Simulation summary

Q: What does optB86b-vdW give for rocksalt strontium selenide?
A: The cell volume per atom is 30.4 Å³/atom.
In the lab, SrSe (Fm-3m) shows a volume of 30.23 Å³/atom (diffraction).

Task: estimate the r2SCAN+D4 result for ZrTe3O8 (space group Ia-3).
Answer: cell volume per atom 15.0 Å³/atom
Measurements on it find a volume of 15.06 Å³/atom (293 K, diffraction).

Q: What does PBE give for Pd2HfGa (space group Fm-3m)?
A: The cell volume per atom is 16.6 Å³/atom.

Q: What does PBEsol give for Zn3P2S8 (space group P-4n2)?
A: The cell volume per atom is 20.8 Å³/atom.
When it is measured, the volume is 21.31 Å³/atom (diffraction).

Task: estimate the PBE0 result for BaSn2S5 (space group Pccn).
Answer: cell volume per atom 26.1 Å³/atom
In experiments on it, the volume is 25.21 Å³/atom (293 K, diffraction).

Q: What does PBE give for silver iodate (space group Pca21)?
A: The cell volume per atom is 16.8 Å³/atom.
In the lab, it shows a volume of 15.94 Å³/atom (diffraction).

Q: What does HSE06 give for KZn4B3O9 (space group P2/c)?
A: The cell volume per atom is 13.0 Å³/atom.
Measurements on KZn4B3O9 (P2/c) find a volume of 12.70 Å³/atom (diffraction).

Task: estimate the vdW-DF-cx result for Cd2EuP2 (space group P-3m1).
Answer: cell volume per atom 22.2 Å³/atom

Q: What does r2SCAN0 give for Co2Al5 (space group P63/mmc)?
A: The cell volume per atom is 13.3 Å³/atom.
In the lab, Co2Al5 (P63/mmc) shows a volume of 13.67 Å³/atom (diffraction).

Task: estimate the LAK result for Al2NiY (space group Cmcm).
Answer: cell volume per atom 18.1 Å³/atom

Q: What does HSEsol give for rocksalt scandium nitride (space group Fm-3m)?
A: The cell volume per atom is 11.1 Å³/atom.
Measurements on ScN (Fm-3m) find a volume of 10.94 Å³/atom (diffraction).

Task: estimate the HSE06 result for MgTe2O5 (space group Pbcn).
Answer: cell volume per atom 14.6 Å³/atom
In experiments on it, the volume is 14.44 Å³/atom (295 K, diffraction).

Q: What does LDA give for antimonselite (antimony selenide)?
A: The cell volume per atom is 25.6 Å³/atom.
Experimentally, it has a volume of 27.09 Å³/atom (diffraction).

Q: What does HSEsol give for γ′-tetrairon nitride?
A: The cell volume per atom is 10.8 Å³/atom.
Experimentally, Fe4N (P-43m) has a volume of 10.89 Å³/atom (diffraction).

Task: estimate the vdW-DF-cx result for MnP-type PdGe (space group Pnma).
Answer: cell volume per atom 15.9 Å³/atom
In experiments on PdGe (Pnma), the volume is 15.75 Å³/atom (diffraction).

Q: What does vdW-DF2 give for C16 Zr2Ni (space group I4/mcm)?
A: The cell volume per atom is 19.6 Å³/atom.
In experiments on it, the volume is 18.32 Å³/atom (diffraction).

Task: estimate the HSE06+D3 result for InPS4 (space group I-4).
Answer: cell volume per atom 23.1 Å³/atom
When it is measured, the volume is 23.87 Å³/atom (diffraction).

Q: What does PBEsol give for La3Si2 (space group P4/mbm)?
A: The cell volume per atom is 26.8 Å³/atom.

Task: estimate the PBE+D3 result for chalcopyrite cadmium silicon phosphide.
Answer: cell volume per atom 20.9 Å³/atom

Q: What does rVV10 give for ytterbium hexaboride (space group Pm-3m)?
A: The cell volume per atom is 10.0 Å³/atom.

Task: estimate the LDA result for chromium tetraphosphide (space group C2/c).
Answer: cell volume per atom 14.2 Å³/atom

Task: estimate the HSE06+D3 result for spinel CdTm2S4.
Answer: cell volume per atom 23.7 Å³/atom

Task: estimate the BEEF-vdW result for zinc arsenide (space group P42/nmc).
Answer: cell volume per atom 21.9 Å³/atom
Experiment gives Zn3As2 (P42/nmc) a volume of 20.33 Å³/atom (diffraction).

Task: estimate the r2SCAN+rVV10 result for antifluorite lithium oxide.
Answer: cell volume per atom 7.9 Å³/atom
As measured, it has a volume of 8.23 Å³/atom (diffraction).

Task: estimate the BEEF-vdW result for RuIn3 (space group P42/mnm).
Answer: cell volume per atom 23.6 Å³/atom

Task: estimate the SCAN result for In3Ce (space group Pm-3m).
Answer: cell volume per atom 25.6 Å³/atom
As measured, In3Ce (Pm-3m) has a volume of 25.80 Å³/atom (diffraction).

Q: What does PBE give for AgPdI3O9 (space group P-1) (remark: it relaxed far from the starting structure)?
A: The cell volume per atom is 17.6 Å³/atom.
In experiments on AgPdI3O9 (P-1), the volume is 15.61 Å³/atom (173 K, diffraction).

Q: What does r2SCANh give for BaCrO4 (space group Pnma)?
A: The cell volume per atom is 15.3 Å³/atom.
Experiment gives BaCrO4 (Pnma) a volume of 15.38 Å³/atom (diffraction).

Task: estimate the B3LYP result for rhombohedral bismuth triiodide (remark: it relaxed far from the starting structure).
Answer: cell volume per atom 80.0 Å³/atom
In the lab, it shows a volume of 42.23 Å³/atom (diffraction).

Q: What does HSE06+D3 give for inverse Heusler CoFe2Si?
A: The cell volume per atom is 10.7 Å³/atom.

Q: What does r2SCAN+rVV10 give for willemite-type zinc germanate?
A: The cell volume per atom is 13.2 Å³/atom.
In the lab, it shows a volume of 13.41 Å³/atom (diffraction).

Task: estimate the PBEsol result for Gd4GaSbS9 (space group Aea2).
Answer: cell volume per atom 21.5 Å³/atom
As measured, Gd4GaSbS9 (Aea2) has a volume of 22.16 Å³/atom (293 K, diffraction).